According to GGA-PBE, the (001) surface of In2Ga (space group I4/mmm) (18.9 Å film) has a workfunction of 3.95 eV.
At the HSE03 level, a (11-20) film of SrAl2Si2 (about 8 Å thick (on the ordered crystal's own axes), with Y for the outermost Sr) shows a computed VBM–CBM gap of 0.00 eV.
According to rev-vdW-DF2, a two-dimensional structure of MoWSe$_4$ (space group Pmmn) (layer count 5) has a computed smallest valence-to-conduction band gap at the same k-point of 1.134 eV. In the lab, bulk MoWSe4 (alloy, P63/mmc) shows a smallest direct gap of 1.6 eV (80 K, reflectance).
At the LDA level, a neutral C-on-Si antisite in TiSiC2 (space group P63mc) (32-atom cell, from the pure elements) (remark: doubtful: it includes the strain energy of another functional's geometry) shows an energy of formation of 4.81 eV.
According to vdW-DF2, P substituting for S (site 1 of 3) in Mo2S3Se (space group P3m1) (16.7% P) has a computed electronic gap between occupied and empty levels of 0.000 eV.
At the PBE0@PBE level, the (010) face of BaNCSCl (space group P2$_1$/m) (6.9 Å slab) shows a VBM depth below vacuum of 6.48 eV.
At the GGA-PBEsol level, Zr3TiO8 (space group I-42m) shows a cell volume per atom of 10.9 Å^3/atom.
According to HSE06@PBE, a neutral Bi-on-Sb antisite in BiSbTe3 (space group P-1) (30-atom cell) has a computed maximum gap around the Fermi energy of 0.499 eV and a computed electronic gap between occupied and empty levels of 0.499 eV.
At the GGA-PBEsol level, AgGaAsBr (space group Cc) shows a computed VBM–CBM gap of 0.00 eV.
At the GGA-PBEsol level, In$_2$MgSb (space group Cm) (remark: without LO-TO splitting) shows a maximum zone-center phonon frequency (no LO-TO splitting) of 232 cm⁻¹.
According to GGA-PBEsol, BiZnK (space group P4/nmm) has a formation energy from the elements of -0.22 eV atom⁻¹.
According to LDA, Cl substituting for C (ClC) (site 2 of 4) in Zr$_2$CN (space group Pm) (25% Cl-doped) has a density of electronic states g(E) within roughly 0.4 eV on either side of the Fermi level of 0.358 states/eV per atom.
At the HSE06@PBE level, the (10-10) surface of wurtzite AlN (space group P63mc) (13.5 Å film) shows a computed smallest valence-to-conduction band gap at the same k-point of 4.075 eV. As measured, bulk AlN (2H, P63mc) has a band gap of 6.2 eV (direct).
At the MACE-MPA-0 (machine-learned potential) level, SnGe4CSi14 (space group P1) shows a longitudinal wave speed c$_L$ in a polycrystal of 6.042 km/s, a v$_t$ (polycrystal) of 3.415 km/s and a θ$_D$ from elastic constants of 413.4 K.
According to r²SCAN, TiZrSnHfS$_8$ (space group P2/m) has a density of electronic states g(E) within roughly 0.4 eV on either side of the Fermi level of 0.076 states/eV per atom.
At the SevenNet-0 (machine-learned potential) level, NbTaAg$_2$O$_6$ (space group C2) shows a shear modulus (VRH average) of 15.71 GPa, a Hill-averaged Young's modulus of 43.15 GPa, a maximum phonon frequency at Γ (simulation cell) of 739.8 cm⁻¹, a Poisson's ratio from the Hill-averaged bulk and shear moduli of 0.374, a longitudinal wave speed c$_L$ in a polycrystal of 3.664 km/s and a v$_t$ (polycrystal) of 1.646 km/s.
According to PBE0, Ge$_7$Si$_3$ (space group P1) has a computed maximum gap around the Fermi energy of 1.611 eV and a computed electronic gap between occupied and empty levels of 1.611 eV.
At the GGA-PBEsol level, C substituting for N (CN) (site 4 of 4) in InScN$_2$ (space group P2/m) (sublattice concentration 1/12) shows a length of lattice vector a of 5.529 Å, a lattice parameter b of 3.255 Å, a c-axis lattice parameter of 7.988 Å, a ⟨d⟩ from the doped site to its 6 NNs of 2.292 Å and a change in cell volume per atom of 0.861 %.
According to MACE-MPA-0 (machine-learned potential), the (10$\bar{1}$1) face of Cu$_4$Au (space group R$\bar{3}$m) (6.9 Å slab) has a surface formation energy of 1.06 J/m^2. Measurements on Cu0.8Au0.2 (alloy) find a mean surface energy of 1.16 J/m² (1123 K).
At the GGA-PBEsol level, Cd substituting for Ca in CaGe2 (space group P-3m1) (1 in 9) (remark: doubtful: it includes the strain energy of another functional's geometry) shows a substitution energy of 2.07 eV.
According to GGA-PBE, the (100) surface of β-Ga2O3 (space group C2/m) (18.2 Å film) has a surface formation energy of 0.46 J/m^2.
At the GGA-PBE level, the (110) face of CsCl-type cobalt monosilicide (5.8 Å slab) shows a workfunction of 5.02 eV. In the lab, CoSi (P213) shows a work function of 4.87 eV (polycrystal).
At the WC level, the (100) surface of tetragonal WSi2 (space group I4/mmm) (6.5 Å film) shows a workfunction of 5.00 eV. In experiments on WSi2 (I4/mmm), the work function is 4.7 eV (approximate mid-value of reported values).
At the HSE06+D3(BJ) level, a sheet of BiSbBr6 (space group C2) (2 layers) shows an electron affinity (EA) of 4.10 eV.
At the GGA-PBEsol level, the (010) face of FeCo (space group Cmme) (5.9 Å slab) shows a net magnetic moment μ of 2.18 Bohr magnetons per atom.
According to GGA-PBE, the (010) face of disilicon dinitride oxide (space group Cmc2$_1$) (8.3 Å slab) has a computed VBM–CBM gap of 2.97 eV.
According to HSE06@PBE, CdZnGeSiO$_6$ (space group R3) has a computed VBM–CBM gap of 4.19 eV.
At the optB88-vdW level, Ga5N2PSbAs (space group Cm) (remark: doubtful) shows a density of electronic states g(E) within roughly 0.4 eV on either side of the Fermi level of 0.093 states/eV per atom.
At the LDA level, the (001) face of B20 ruthenium monosilicide (9.5 Å slab) (remark: doubtful: it includes the strain energy of another functional's geometry) shows a surface formation energy of 2.55 J/m^2.
At the GGA-PBE level, a (111)-oriented film of lanthanum dihydride (roughly 10 Å in thickness, outermost H sites occupied by I) shows a workfunction of 4.13 eV.
According to PET-MAD-S 1.6 (machine-learned potential), the (110) face of thortveitite-type cadmium pyrovanadate (5.5 Å slab) has a surface formation energy of 0.59 J/m^2.
At the PBE+D3(BJ) level, the (110) face of stishovite (silicon dioxide) (8.9 Å slab) shows a VBM depth below vacuum of 7.70 eV. Measurements on SiO2 (amorphous) find an ionisation energy of 9.4 eV.